Simulation summary

cubanite (CuFe2S3) by PBEsol (remark: it relaxed far from the starting structure) -> spin moment of Fe 0.99 μB [experiment: ordered moment = 3.2 μB (orthorhombic cubanite, single crystal, for Fe, neutron diffraction)]
green phase BaHo2CuO5 by r2SCAN (remark: in its own antiferromagnetic order; 4f moments left out) -> magnetic moment 0.00 μB/atom
hexagonal gallium mononitride by optB88-vdW -> elastic constant C33 361 GPa, elastic constant C44 89.6 GPa, elastic constant C66 106 GPa [experiment: C33 = 398 GPa (single crystal, 300 K), C44 = 105 GPa (wurtzite), C66 = 123 GPa]
alpha-MnMoO4 in C2/m by HSE06+D3 (remark: D3 may have made this false; in its own antiferromagnetic order) -> magnetic moment 0.00 μB/atom
B6O in R-3m by PBEsol -> formation energy -0.72 eV/atom
rocksalt silver monobromide in No. 225 by PET-OMat, harmonic, on a structure that the potential relaxed and DFT didn't (remark: without LO-TO splitting) -> highest zone-center phonon 70 cm-1 [experiment: highest zone-centre phonon = 85 cm⁻¹ (25 K, far-infrared reflection)]
cubic thallium monoiodide by RPBE -> calculated least direct gap 2.37 eV [experiment: TlI (Cmcm): band gap = 2.8 eV]
Y2Fe14B in No. 136 by HSE06+D3 -> spin moment of Y 0.49 μB, spin moment of Fe 3.15 μB, spin moment of B 0.32 μB [experiment: ordered moment = 2.4 μB (for Fe, 4.2 K, 8j2 site, neutron diffraction)]
CsGeB3O7 in No. 33, structure relaxed at the r²SCAN level by DD-r2SCANH with spin-orbit coupling -> calculated least direct gap 9.24 eV [experiment: band gap = 5.76 eV]
barium nickel tantalate (Ba3NiTa2O9) in No. 164 by BLYP -> volume 14.4 Å³/atom [experiment: volume = 13.53 Å³/atom (diffraction)]
rocksalt stannous telluride in No. 225 by HSE06 -> highest phonon at Γ with LO-TO splitting 116 cm⁻¹, LO phonon at Γ 116 cm⁻¹ [experiment: zone-centre LO phonon = 17.2 meV, or 139 cm⁻¹ (rock salt, 4 K)]
orthophosphoric acid (H3PO4) in No. 14 by HSEsol -> calculated least direct gap 7.94 eV
BaCuTeF in No. 129 by LDA -> formation energy -2.03 eV/atom
GdFeO3-type barium zirconium trisulfide by BLYP -> lattice constant a 7.280 Å, lattice constant b 10.177 Å, lattice constant c 7.150 Å [experiment: a = 7.056, b = 9.962, c = 6.996 Å (distorted perovskite (GdFeO3 type), single crystal, 100 K, Pnma setting, single-crystal X-ray diffraction, on the paper's own axes)]
Ba2CuTeO6 in No. 12 by HSE06 -> spin moment of Cu 0.74 μB
CdI2-type cobaltous iodide by rev-vdW-DF2 -> formation energy -0.02 eV/atom [experiment: formation enthalpy = -21 kcal/mol (CdI2 type, 298 K)]